Computed values

In experiments on NiCa2N2 (I4/mmm), the volume is 15.56 Å³/atom (297 K, diffraction). When monoclinic NiCa$_{2}$N$_{2}$ (C2/m) is calculated with MACE-MPA-0 (machine-learned potential), the mean atomic volume is 15.4 A^3/atom.
We ran PBEsol on orthorhombic ordered Ta$_{0.5}$Nb$_{0.5}$P (Pmm2) ((010) biaxial strain, ε = -1.5%) and found that its mean atomic volume is 15.2 A^3/atom.
When SrGeP2O8 (C2/c) is measured, the volume is 12.17 Å³/atom (293 K, diffraction). When yavapaiite-type SrGeP$_{2}$O$_{8}$ (C2/m) is calculated with LDA, the mean atomic volume is 11.6 A^3/atom.
When monoclinic ordered Sn$_{0.125}$Ge$_{0.125}$Si$_{0.75}$ (Pm) is calculated with r2SCAN, the mean atomic volume is 22.0 A^3/atom.
When MgZrIrIn (F-43m) is calculated with r2SCAN, the mean atomic volume is 17.9 A^3/atom.
We ran SCAN+rVV10 on tetragonal PtCaTe (I4$_{1}$md) and found that its mean atomic volume is 24.2 A^3/atom.
We ran HSE06 on rhombohedral ZnCuIrLa (R3m) and found that its mean atomic volume is 20.1 A^3/atom.
When orthorhombic HgBeS$_{2}$ (Pmc2$_{1}$) is calculated with AM05, the mean atomic volume is 19.1 A^3/atom.
When SmYO2Br2 (Imma) (+0.5% biaxial strain in the (001) plane) is calculated with rVV10, the mean atomic volume is 20.8 A^3/atom.
When ScZr3O (Pm-3m) is calculated with LDA, the mean atomic volume is 17.5 A^3/atom.
We ran MS-PBEl on VPdNi2Ge2 (P4mm) and found that its mean atomic volume is 13.2 A^3/atom.
When orthorhombic ZnHg$_{3}$CdSe$_{5}$ (Imm2) (at 8 GPa) is calculated with r2SCAN+SOC, the mean atomic volume is 24.8 A^3/atom.